Computed values

According to DFT (r2SCAN), hexagonal Sr3Ca3As4P2 [P-62m] has an atomic volume of 28.0 Å³ per atom. At the DFT-LDA level, monoclinic MgAu2SiS2Se2 [C2] shows an atomic volume of 21.0 Å³ per atom. At the r2SCAN+rVV10 level, monoclinic PtS2F2 [C2/m] shows an atomic volume of 18.8 Å³ per atom. At the DFT (r2SCAN) level, monoclinic Lu2OS2 [P21/c] shows an atomic volume of 18.2 Å³ per atom. At the DFT (r2SCAN) level, orthorhombic CoPt6Cu5 [Immm] shows an atomic volume of 13.5 Å³ per atom. According to HSE12s, Pu2O2S [P-3m1] (+2.4% uniaxial strain along [0001]) has an atomic volume of 18.5 Å³ per atom. In experiments on unstrained Pu2O2S (P-3m1), the volume is 18.13 Å³/atom (diffraction). At the PET-MAD-S 1.6+D3(BJ) (machine-learned potential) level, triclinic C46H54Si2 [P-1] (at 2 GPa) shows an atomic volume of 8.2 Å³ per atom. Measurements on C46H54Si2 (P-1) at ambient pressure find a volume of 9.48 Å³/atom (123 K, diffraction). At the rVV10 level, triclinic C14H14PtO16 [P-1] shows an atomic volume of 9.6 Å³ per atom.